With DFT (r2SCAN), we obtain for Cd$_{3}$Se$_{2}$Te in No. 25 (remark: without LO-TO splitting) a maximum zone-center phonon frequency (no LO-TO splitting) of 188 cm-1.
With PET-MAD-S 1.6 (machine-learned potential), we obtain for Ga2At3 in I41/amd (+1.5% biaxial strain in the (110) plane, other dimensions held) a lowest zone-center optical phonon frequency (negative if imaginary) of -44.62 cm-1.
With DFT (PBEsol), we obtain for LaPtSb in F-43m (remark: doubtful: the gap is so narrow that the bands may be inverted) a hole effective mass m$_{h}$* harmonically averaged over directions of 0.071 mₑ.
Calculations on Sr6ZrO8 in Fm-3m with DFT (PBEsol) yield a calculated band-gap energy of 3.78 eV.
Calculations on CaPbS$_{2}$ (calcium lead sulfide) in No. 12 with GW (G0W0 from r2SCAN) yield a calculated lowest direct bandgap of 2.750 eV.
When InAs (F-43m) is measured, the volume is 27.79 Å³/atom (diffraction). With DFT (r2SCAN), we obtain for wurtzite InAs in No. 186 a mean atomic volume of 28.5 Å³ per atom.
With DFT (r2SCAN), we obtain for CdZn$_{2}$S$_{2}$Se in No. 21 ((001) plane strained biaxially by +1.5%, remaining dimensions unchanged) an E$_{strain}$ of 4.445 meV per atom and an avg. in-plane stress (+ = tension) of 2.272 GPa.
Calculations on Ti2SnN in R3m with DFT (r2SCAN) yield an a-axis length of 3.092 angstrom, a c of 20.68 angstrom, a D$_{calc}$ of 6.645 g cm⁻³ and an average nearest-neighbor distance ⟨d$_{NN}$⟩ of 2.310 angstrom.
With DFT (PBEsol), we obtain for GaAl3AsSb3 in P3m1 (+1.2% uniaxial strain along [0001]) (remark: without LO-TO splitting) a maximum zone-center phonon frequency (no LO-TO splitting) of 342 cm-1.
Calculations on Ti4Ta4CrMo in P-1 (-3.6% biaxial strain in the (001) plane) with DFT (r2SCAN) yield an a-axis length of 5.172 angstrom, a lattice constant b of 5.176 angstrom, a c of 6.481 angstrom, a D$_{calc}$ of 11.01 g cm⁻³, an average nearest-neighbor distance ⟨d$_{NN}$⟩ of 2.600 angstrom and a shortest center-to-vertex distance in the Ti coordination polyhedron of 2.579 angstrom.
With rMS-RPBEl, we obtain for Ca2AlO4 in I4/mmm a mean atomic volume of 12.0 Å³ per atom.
As measured, AlN (phase not stated) has a band gap of 6.2 eV (extrapolated to 0 K, Varshni fit). With hybrid DFT (HSE06), we obtain for AlN (aluminum nitride) in No. 160 a calculated band-gap energy of 5.12 eV.
Calculations on Li$_{2}$CaSi (lithium calcium silicide) in No. 216 with evGW@r2SCAN yield a calculated lowest direct bandgap of 1.719 eV.
With DFT (LDA), we obtain for WN (tungsten nitride) in No. 189 (lattice fixed to that of TaN) a calculated band-gap energy of 0.00 eV.
Calculations on ordered BaSi$_{0.5}$Ge$_{0.5}$ in No. 38 with MACE-MPA-0 (machine-learned potential) yield a B$_{0}$ of 30 GPa.
With HSE03, we obtain for Cu$_{2}$HgSiSTe$_{3}$ in No. 8 a mean atomic volume of 26.0 Å³ per atom.
With DFT (r2SCAN), we obtain for AcCuOTe in No. 129 ((001) plane strained biaxially by +1%) a static dielectric constant of 17.7.
With vdW-DF3-opt2, we obtain for YZr$_{2}$N$_{3}$ (yttrium zirconium nitride) in No. 164 a calculated band-gap energy of 0.00 eV.
Calculations on ordered Cd$_{0.25}$Zn$_{0.75}$Se$_{0.25}$Te$_{0.75}$ in No. 25 (lattice fixed to that of MgZn$_{3}$SeTe$_{3}$) with B1WC yield a calculated band-gap energy of 1.86 eV.
Calculations on L12 NbAl$_{3}$ with HISS+SOC (remark: doubtful: the k-mesh, or the interpolation on it, may be too coarse) yield a mean density of states in a window of roughly ±0.2 eV centred on E$_{F}$ of 0.445 states/eV per atom and an average Fermi velocity of 5.789 10⁵ m/s.
With GLLB-SC, we obtain for Pb$_{3}$ZnSTe$_{2}$Se in No. 6 (+1.2% uniaxial deformation along [001]) a calculated band-gap energy of 1.57 eV.
With rVV10, we obtain for YGeTe$_{3}$ in No. 162 a formation enthalpy of -0.72 eV atom⁻¹.
Experimentally, Sn2S3 (Pnma) has a volume of 23.28 Å³/atom (diffraction). With vdW-DF-cx, we obtain for Sn$_{2}$S$_{3}$ (tin sulfide) in No. 12 a mean atomic volume of 22.7 Å³ per atom.
Calculations on WC-type HfS with hybrid DFT (HSE06) yield a mean density of states in a window of roughly ±0.4 eV centred on E$_{F}$ of 0.076 states/eV per atom and a largest normal-mode wavenumber at the simulation cell's Brillouin-zone center of 357.5 cm-1.
Calculations on K$_{3}$ScCl$_{6}$ (potassium scandium chloride) in No. 148 (+1.6% uniaxial deformation along [0001]) with MACE-MPA-0 (machine-learned potential) (remark: without LO-TO splitting) yield a maximum zone-center phonon frequency (no LO-TO splitting) of 268 cm-1.
Calculations on CaRuO$_{4}$ (calcium ruthenium oxide) in No. 88 ((001) plane strained biaxially by +0.5%) with DFT (PBEsol) yield a magnetization M of 0.00 μB per atom.
Calculations on NaLiAg2HfS4 in P-42m (-1% biaxial strain in the (001) plane) with DFT (r2SCAN) yield a mean atomic volume of 24.5 Å³ per atom.
With AM05, we obtain for ZrRuSe (zirconium ruthenium selenide) in No. 216 a mean density of states in a window of roughly ±0.2 eV centred on E$_{F}$ of 0.120 states/eV per atom.
With TPSSh, we obtain for Ag$_{2}$NaInBr$_{4}$ (silver sodium indium bromide) in No. 10 (lattice fixed to that of K$_{2}$NaInBr$_{4}$) a calculated band-gap energy of 2.78 eV.
Calculations on Rb6Au4BrCl in I4/mmm with PBEsol+D3 yield a mean atomic volume of 29.2 Å³ per atom.
Calculations on PbB2SiO6 in R-3 with hybrid DFT (HSE06) yield a Debye temperature (elastic) of 530.5 K.
Calculations on Mn$_{3}$Pt$_{2}$ intermetallic in No. 123 (+1% uniaxial deformation along [100]) with DFT (PBEsol) (remark: not the ground state; doubtful) yield a mean atomic volume of 13.7 Å³ per atom.